First-principles data

Task: estimate the HSE06 result for AgReO4 in I-4, tetragonal.
Answer: calculated E_gap 4.29 eV

Task: estimate the HSE06 result for ZrTiIr6 in P4/mmm, tetragonal.
Answer: calculated E_gap 0.00 eV

Q: What does DSH give for rocksaline MgMoN2?
A: The calculated E_gap is 1.30 eV.

Q: What does HSE06 give for Zr4N2TeSe in P-6m2, hexagonal?
A: The calculated E_gap is 0.00 eV.

Task: estimate the HSE06+D3(BJ) result for Hf2GeS4Se2 in Cm, monoclinic (-1.5% [010] uniaxial strain).
Answer: calculated E_gap 0.79 eV

Q: What does PBEsol give for Ga4NP2As in R3m, rhombohedral?
A: The calculated E_gap is 0.00 eV.

Task: estimate the r²SCANh result for Ag4S3O3 in P1, triclinic ((100) biaxial strain, ε = -2%) (remark: doubtful).
Answer: calculated E_gap 0.85 eV

Task: estimate the HSEsol result for Cu6In2N in Fm-3m.
Answer: calculated E_gap 0.00 eV

Q: What does HSEsol give for SrCuIn3 in I4mm, tetragonal?
A: The calculated E_gap is 0.00 eV.

Task: estimate the HSE06 result for ScTaC2 in R-3m (on the lattice of YTaC2).
Answer: calculated E_gap 0.00 eV

Task: estimate the AM05 result for Ta2Cr3Mn in R-3m (on the lattice of Ta2V3Mn).
Answer: calculated E_gap 0.00 eV

Task: estimate the PBEsol+DMFT result for ilmenite LiNbO3 (+2% equibiaxial strain in (11-20), other strain components zero).
Answer: calculated E_gap 5.07 eV
When unstrained LiNbO3 (trigonal, R3c) is measured, the band gap is 4.2 eV (single crystal).

Task: estimate the r2SCAN result for CaOCl in C2/m, monoclinic.
Answer: calculated E_gap 4.09 eV

Task: estimate the HSE06 result for In3AlP2As2 in P3m1, trigonal ([1-100] axis strained by -4.5%, remaining dimensions unchanged).
Answer: calculated E_gap 1.08 eV

Q: What does HSE06 give for Pb2BO3Br in P321?
A: The calculated E_gap is 4.28 eV.
Experimentally, it has a band gap of 3.33 eV (UV absorption edge).

Task: estimate the HSE06 result for PbSnSTe in P2_1/m, monoclinic.
Answer: calculated E_gap 0.86 eV